First-principles data

According to r2SCAN, SnNi5As2 (space group I4/mmm) has a cell volume per atom of 15.5 Å³ per atom.
At the r2SCAN+rVV10 level, Sb4AsTe7 (space group P-3m1) shows a cell volume per atom of 31.5 Å³ per atom.
At the r2SCAN level, CoYBC (space group P4/nmm) shows a cell volume per atom of 12.1 Å³ per atom.
At the r2SCAN+rVV10 level, zinc-blende ZnSe shows a cell volume per atom of 22.4 Å³ per atom. As measured, it has a volume of 22.55 Å³/atom (diffraction).
According to r2SCAN, Heusler InCu2La has a cell volume per atom of 20.1 Å³ per atom. In the lab, InCu2La (Fm-3m) shows a volume of 20.04 Å³/atom (diffraction).
At the HSE06 level, Li2MgGeO4 (space group Pmn21) shows a cell volume per atom of 10.8 Å³ per atom.
According to r2SCAN, Ru5CoSc6 (space group Immm) has a cell volume per atom of 16.2 Å³ per atom.
According to r2SCAN+rVV10, SnCa3Te4 (space group P4/mmm) has a cell volume per atom of 32.0 Å³ per atom.
At the r2SCAN+rVV10 level, Dy2O6S (space group C2/c) shows a cell volume per atom of 11.6 Å³ per atom.
At the r2SCAN level, CaAl2Si2-type Cd2BaAs2 shows a cell volume per atom of 27.7 Å³ per atom.
At the r2SCAN level, Hf3BN2 (space group Immm) shows a cell volume per atom of 12.3 Å³ per atom.
At the r2SCAN level, Sn3PdLa (space group Cmmm) shows a cell volume per atom of 26.0 Å³ per atom.
At the r2SCAN level, RhAl2Si2 (space group C2/m) shows a cell volume per atom of 15.4 Å³ per atom.
At the r2SCAN+rVV10 level, GeS (space group Cmcm) shows a cell volume per atom of 20.1 Å³ per atom. Experimentally, GeS (Pnma) has a volume of 20.48 Å³/atom (diffraction).
According to r2SCAN+rVV10, CaNiIn4 (space group Cmcm) has a cell volume per atom of 22.0 Å³ per atom. As measured, CaNiIn4 (Cmcm) has a volume of 22.13 Å³/atom (diffraction).
According to r2SCAN, NbLaSr2O6 (space group P21/c) has a cell volume per atom of 15.1 Å³ per atom.